Calculations on LuY2Ni3Sb3 (P3m1) (-1% uniaxial strain along [11-20]) with DFT-PBE yield a lattice parameter a of 4.473 Å, a c-axis length of 11.00 Å, a calculated density of 7.840 g/cm³, a mean nearest-neighbour (NN) spacing of 2.713 Å, a shortest Sb nearest-neighbour distance of 2.685 Å and a longest center-to-vertex distance in the Sb coordination polyhedron of 2.791 Å.
With DFT-PBEsol, we obtain for W₃Mo₅N₈ (#12) (remark: doubtful: the cells may differ in a second way, such as a distortion that only some of them made, so their differences needn't come from the stated change) a N(E) within ~0.4 eV of EF of 0.440 states/eV per atom.
Experimentally, MgTi2O5 (Cmcm) has a volume of 11.37 Å³/atom (diffraction). Calculations on karrooite (MgTi₂O₅) (#63) with DFT-PBEsol yield a V/N of 11.3 Å^3/atom.
Calculations on C3Hf3N8 (Imm2) with DFT (LDA) (remark: doubtful: it includes the strain energy of another functional's geometry) yield a ΔHf of -0.45 eV/atom.
With MACE-MPA-0 (machine-learned potential), we obtain for AlNbO4 (P-1) a V/N of 12.9 Å^3/atom.
Calculations on Sn₂GeSiO₈ (#47) ((100) biaxial strain, ε = +1%) with DFT-r2SCAN yield a V/N of 10.6 Å^3/atom.
Calculations on Al₃As₂Sb (#119) with DFT (LDA) yield a V/N of 24.3 Å^3/atom.
Experiment gives SiC (phase not stated) an electron mass of 0.6 m_e. With DFT-PBE, we obtain for 8H-SiC an electron band mass of 0.38 mₑ.
With DFT-PBEsol, we obtain for cubic CaTiO3 (Pm-3m) an electron band mass of 0.53 mₑ.
Measurements on SnO2 (P42/mnm) find a band gap of 3.6 eV (300 K, optical). With HSE06@PBE, we obtain for rutile SnO₂ (#136) a computed band gap of 2.72 eV.
With DFT-PBE, we obtain for ScGa₃O₆ (#146) (uniaxially strained by +0.75% along [11-20]) a V/N of 10.5 Å^3/atom.
Calculations on YScAlN₃ (#12) with DFT-PBE yield an electron band mass of 0.30 mₑ.
With DFT-PBE, we obtain for Ta2Nb4AsP5 (Cm) (+1% uniaxial strain along [001], other dimensions held) a strain energy of 1.366 meV/atom and an applied uniaxial stress (σ > 0 for tension) of 3.000 GPa.
Measurements on NaBiS2 (alloy, Fm-3m) find a band gap of 1.4 eV (nanostructure, optical absorption). With DFT-r2SCAN, we obtain for NaBiS2 (I41/amd) (+2% biaxial strain in the (001) plane) a computed direct gap Eg,dir of 1.195 eV.
Measurements on unstrained MoN (P63mc) find a volume of 10.01 Å³/atom (diffraction). Calculations on δ2-MoN ((0001) biaxial strain, ε = +1.5%) with DFT-PBE yield a V/N of 10.3 Å^3/atom.
Calculations on TiCrO₃ (#155) ((0001) biaxial strain, ε = +1%) with DFT-PBE yield a maximum site-projected spin moment of 2.131 μB, a strain energy of 1.695 meV/atom and an average in-plane stress (tensile positive) of 2.843 GPa.